Simulation summary

- BiMn2O5 in Pbam: revTPSS lattice parameter a 7.481 angstrom, lattice constant b 8.596 angstrom, unit-cell parameter c 5.731 angstrom; vs experiment: a = 7.53, b = 8.528, c = 5.754 Å (orthorhombic Pbam, phase P1 (magnetic ground state), 10 K, synchrotron powder XRD, on the paper's own axes)
- Ba2B6O9(OH)4 in No. 4, at the r2SCAN geometry: G₀W₀@HSE06 calculated band-gap energy 9.12 eV
- rock-salt RbBr in Fm-3m: vdW-DF2 longitudinal velocity of sound 2.73 km/s, shear-wave speed 1.49 km/s, θ_Debye 133 K; vs experiment: longitudinal speed of sound 2.591 km/s (isotropic speed), transverse speed of sound 1.4 km/s (at 298 K), Debye temperature 130 K (calorimetric, fit at T near theta/2)
- pyrochlore yttrium dititanate: DFT-PBE (remark: the highest polar mode's) zone-center TO phonon frequency 517 cm^-1
- ytterbium hexaboride in No. 221: r2SCANh calculated band-gap energy 0.00 eV; vs experiment: band gap 0.32 eV (cubic hexaboride (CsCl-type arrangement), single crystal, 30 K, ARPES with K-dosing and non-parabolic dispersion fits)
- jamesonite (Pb4FeSb6S14): HSE06+D3 (remark: D3 may have made this false; near a switch in D3) orientation-averaged shear modulus G 23.2 GPa, polycrystalline Young's modulus E 59.4 GPa, Poisson's ratio of a randomly oriented polycrystal 0.279, elastic stiffness c11 74.3 GPa, elastic stiffness c12 24.6 GPa, elastic stiffness c13 38.5 GPa
- zabuyelite (dilithium carbonate): DFT-HSE06 calculated minimum direct band gap 7.43 eV; vs experiment: optical gap 7.5 eV (roughly, between 7.1 and 7.6 eV by the onset's assumed shape, at 295 K, by reflection electron energy loss spectroscopy)
- α-nickel monosulfide: r2SCAN+rVV10 ΔHf -0.51 eV atom⁻¹; vs experiment: formation enthalpy -92.8 kJ/mol (NiAs type, 298 K)